With HSE06, we obtain for CdCu₂I₄ (#121) a volume of 34.3 A^3/atom.

With PET-MAD-S 1.6 (machine-learned potential), we obtain for cubic antiperovskite HNa₃Se a volume of 17.8 A^3/atom.

With SCAN, we obtain for CdMgSeTe (Pmn21) a volume of 30.2 A^3/atom.

Calculations on Ge₂SrTe₃ (#71) with LDA yield a volume of 28.6 A^3/atom.

Calculations on Au₄PdY (#216) with SG4 yield a volume of 18.5 A^3/atom.

With PBEsol, we obtain for Ga₂O₆Sr₃ (#139) a volume of 13.5 A^3/atom.

With MACE-MPA-0 (machine-learned potential), we obtain for CGeSi₆ (#160) a volume of 18.3 A^3/atom.

Calculations on Br₃Fe (#148) (at 0.5 GPa) with r2SCAN+rVV10 yield a volume of 26.4 A^3/atom.

With MACE-MPA-0 (machine-learned potential), we obtain for AsLuO₆Sr₂ (#12) a volume of 12.9 A^3/atom.

Calculations on Ag₇Cu (#225) (+1% biaxial strain in the (100) plane) with r2SCAN yield a volume of 16.8 A^3/atom.

With r2SCAN, we obtain for CoGaSc₂ (#123) a volume of 17.3 A^3/atom.

In the lab, unstrained CsCuSe3U (Cmcm) shows a volume of 29.22 Å³/atom (153 K, diffraction). Calculations on CsCuSe₃U (#63) (+0.5% biaxial strain in the (100) plane) with SevenNet-l3i5 (machine-learned potential) yield a volume of 30.4 A^3/atom.